[PBEsol] In2Ga4PSb5 (Cm): volume per atom = 29.0 Å³/atom
[PBEsol] V3Ag (Pm-3m), at 2.5 GPa: volume per atom = 13.8 Å³/atom
[r2SCAN] MgScPt2Ga2 (P-3m1): volume per atom = 16.7 Å³/atom
[PBEsol] ZnMoO4 (Cmcm): volume per atom = 13.0 Å³/atom; vs measured: ZnMoO4 (P-1): volume = 14.27 Å³/atom (diffraction)
[r2SCAN] CaAg2Se4 (I41/a): volume per atom = 24.7 Å³/atom
[PBEsol] FePd4Ni4 (I4/mmm): volume per atom = 12.5 Å³/atom
[PBEsol] Cd5Hg2STe6 (Cm), +1.2% (001) biaxial strain: volume per atom = 32.8 Å³/atom
[r2SCAN] Ga3Sc5N7P (P3m1): volume per atom = 14.3 Å³/atom